At the DFT (r2SCAN) level, W3TaC [P4/mmm] shows a calculated energy gap of 0.00 eV. At the r2SCAN+D4 level, Ge3SbTe2 [R3m] shows a calculated energy gap of 0.00 eV. At the r2SCAN+rVV10 level, Ba3Bi4Te6F6 [R-3m] shows a calculated energy gap of 0.96 eV. According to hybrid DFT (HSE06), PbRa4Te5 [I4/mmm] has a calculated energy gap of 1.95 eV. At the hybrid DFT (HSE06) level, Li2ZnB2O5 [Cmc2_1] shows a calculated energy gap of 5.08 eV. According to r2SCANh, Ra2GaNbO6 [Fm-3m] has a calculated energy gap of 4.59 eV. At the hybrid DFT (HSE06) level, ZnCdLi2Sb2 [I-42d] shows a calculated energy gap of 1.30 eV. According to HSE06 with spin-orbit coupling, PtS2 [C2/m] has a calculated energy gap of 0.41 eV. In experiments on PtS2 (P-3m1), the band gap is 0.95 eV. According to r2SCAN+rVV10, BiBaF6 [P1] has a calculated energy gap of 1.65 eV. According to hybrid DFT (HSE06), Rb2AuBr [P4/mmm] has a calculated energy gap of 1.86 eV. According to DFT (r2SCAN), Zn5Nb3Zr8 [Pm-3m] (spin polarization neglected) has a calculated energy gap of 0.00 eV. According to r2SCAN+D4, P2I7O6Cl5 [P1] has a calculated energy gap of 1.69 eV. According to hybrid DFT (HSE06), ZrLi2Br4Cl2 [Cc] has a calculated energy gap of 3.99 eV. At the hybrid DFT (HSE06) level, RbLuHgF6 [P-6] shows a calculated energy gap of 5.15 eV. According to hybrid DFT (HSE06), MnF3 [C2/c] has a calculated energy gap of 2.37 eV. According to hybrid DFT (HSE06), MgBaNH [P4/nmm] has a calculated energy gap of 2.87 eV. According to hybrid DFT (HSE06), TlCl2 [I4_1/a] has a calculated energy gap of 3.15 eV. According to hybrid DFT (HSE06), AuLaBa2O6 [C2/m] has a calculated energy gap of 3.38 eV. At the hybrid DFT (HSE06) level, PaTlK2Te4 [I-42m] shows a calculated energy gap of 1.30 eV. At the hybrid DFT (HSE06) level, TaAlSrO5 [C2/c] shows a calculated energy gap of 5.52 eV. At the DFT (r2SCAN) level, Al4GdC4 [P-3m1] shows a calculated energy gap of 0.00 eV. According to DFT (r2SCAN), Li2GdPb6 [F-43m] has a calculated energy gap of 0.00 eV. According to hybrid DFT (HSE06), SrCu2Sb2 [P4/nmm] has a calculated energy gap of 0.00 eV. Measurements on it find a band gap of 0 eV (a metal, no gap). According to DFT (r2SCAN), K2PtH4 [P42/mnm] has a calculated energy gap of 3.62 eV. At the hybrid DFT (HSE06) level, NaHF2 [R-3m] shows a calculated energy gap of 9.31 eV. At the hybrid DFT (HSE06) level, MoSmO4Cl [C2/m] (remark: 4f levels left out) shows a calculated energy gap of 3.95 eV. At the hybrid DFT (HSE06) level, CdLi2GeSe4 [Pmn2_1] shows a calculated energy gap of 2.48 eV. Experiment gives CdLi2GeSe4 (orthorhombic) a band gap of 2.5 eV. At the DD-r2SCANH with spin-orbit coupling level, α-BiB3O6 shows a calculated energy gap of 6.30 eV. When BiB3O6 (C2) is measured, the band gap is 4.55 eV (single crystal). At the hybrid DFT (HSE06) level, Ga2InRu [Pmn2_1] shows a calculated energy gap of 0.73 eV. At the r2SCAN+U level, NiOsO4H [Cc] shows a calculated energy gap of 0.51 eV. According to hybrid DFT (HSE06), CsFe(CO3)2 [R-3] has a calculated energy gap of 3.54 eV. At the hybrid DFT (HSE06) level, Sr2Sc2S5 [Cmcm] shows a calculated energy gap of 2.17 eV.